| formula | symmetry | measured | functional | calculated bandgap [eV] |
|---|---|---|---|---|
| BaLu2Hf4S12 | P-1, #2 | - | DD-RSH-CAM with spin-orbit coupling | 2.88 |
| Zn2NiO4 | P4122 | - | r²SCAN | 0.94 |
| Ta3VSb12O32 | P1, #1 | - | G0W0 with spin-orbit coupling | 3.52 |
| Pd3AuZn3In | R3m, #160 | - | r²SCAN | 0.00 |
| CBTS | P3_121, #152 | band gap 1.96 eV (powder) | r²SCAN | 0.76 |
| Ga2SeS2 | Cmc2_1, #36 | - | G0W0 with spin-orbit coupling | 2.37 |
| Ga4AlN5 | Cmc21 | Al0.2Ga0.8N (alloy, P63mc): band gap 3.81 eV (film, photoluminescence peak) | HSE | 3.72 |
| Na2Zn7Sn2As8 | Pmmn | - | HSE | 0.45 |